Calculated properties

trigonal MnCa$_{2}$I$_{6}$ (P$\bar{3}$1m) by r2SCAN+rVV10 → isotropic shear modulus μ (Hill approximation) 8.19 GPa, Hill Young's modulus E$_{H}$ 20.48 GPa, elastic stiffness constant C$_{11}$ 36.98 GPa, elastic stiffness constant C$_{12}$ 9.80 GPa, elastic stiffness constant C$_{13}$ 5.20 GPa, elastic stiffness constant C$_{33}$ 17.91 GPa
monoclinic UCa$_{2}$As$_{2}$O$_{10}$ (C2/m) by HSE06 → average volume per atom 14.1 Å3/atom
trigonal Hg$_{4}$Cd$_{2}$Se$_{3}$Te$_{3}$ (P3m1) by PET-OMat-S (machine-learned potential) (remark: without LO-TO splitting) → highest optical phonon frequency at Γ 166 cm⁻¹
monoclinic SnTi$_{2}$Hf$_{2}$S$_{10}$ (C2/m) by PET-MAD-S 1.6+D3(BJ) (machine-learned potential) → isotropic shear modulus μ (Hill approximation) 24.71 GPa, Hill Young's modulus E$_{H}$ 61.05 GPa, Poisson's ratio (Voigt–Reuss–Hill average) 0.235
orthorhombic Pt$_{8}$Nb$_{3}$Hf (Immm) by SevenNet-l3i5 (machine-learned potential) → isotropic shear modulus μ (Hill approximation) 46.22 GPa, Hill Young's modulus E$_{H}$ 129.7 GPa, Poisson's ratio (Voigt–Reuss–Hill average) 0.403, polycrystalline longitudinal sound velocity 4.138 km s⁻¹, speed of sound (shear waves, polycrystal) 1.668 km s⁻¹, Debye temperature from elastic wave velocities 219.5 K
hexagonal Sn$_{3}$Ag$_{2}$ (P6$_{3}$/mmc) by PBEsol (remark: without LO-TO splitting) → highest optical phonon frequency at Γ 154 cm⁻¹
tetragonal Ga$_{4}$Fe$_{3}$Mn (P4/mmm) by PET-OMat-S (machine-learned potential) → average volume per atom 12.4 Å3/atom
cubic rubidium cadmium trifluoride by PBEsol → calculated lowest direct band-gap energy E$_{dir}$ 4.567 eV
cubic Laves phase PbAu$_{2}$, -0.5% biaxial strain in the (001) plane by LDA → average volume per atom 20.5 Å3/atom [measured: unstrained PbAu2 (Fd-3m): volume 20.75 Å³/atom (diffraction)]
InGaBi2 (Pmm2) by PET-OMat-S (machine-learned potential) (remark: doubtful: it relaxed to a cell whose proportions differ from the given one's by over 8%) → average volume per atom 28.7 Å3/atom
cubic PuGe$_{3}$ (Pm$\bar{3}$m) by HSE06 (remark: not the ground state) → DOS near E$_{F}$ (about ±0.4 eV) 0.427 states/eV per atom, highest spin moment of any atom 4.776 Bohr magnetons
monoclinic ordered In$_{0.5}$Al$_{1.5}$S$_{0.5}$Te$_{2.5}$ (Cm) by LDA (remark: doubtful: it includes the strain energy of another functional's geometry) → heat of formation -0.43 eV per atom
rhombohedral Ta$_{2}$BSe$_{2}$ (R$\bar{3}$m) by RPA@r2SCAN → heat of formation -0.88 eV per atom
tetragonal AlNi$_{4}$Y$_{2}$Si$_{3}$ (P$\bar{4}$m2), -0.8% biaxial strain in the (001) plane by vdW-DF-C09 → calculated band-gap energy 0.00 eV
tetragonal Ga$_{3}$ZnPt$_{4}$Y$_{2}$ (P$\bar{4}$m2) by SCAN (remark: doubtful: it includes the strain energy of another functional's geometry) → heat of formation -1.14 eV per atom
tetragonal HgPb$_{4}$SeTe$_{4}$ (I4/mmm) by SCAN → median of the optical transition energies 1.970 eV